{"formula": "GdHg", "sg": "Pm-3m, no. 221", "xc": "DFT (PBE)", "volume [Å3/atom]": 27, "measured": "volume = 25.72 Å³/atom (diffraction)"}
{"formula": "rock-salt CdS", "sg": "Fm-3m, no. 225", "xc": "DFT (r2SCAN)", "volume [Å3/atom]": 20, "measured": "CdS (F-43m): volume = 24.81 Å³/atom (diffraction)"}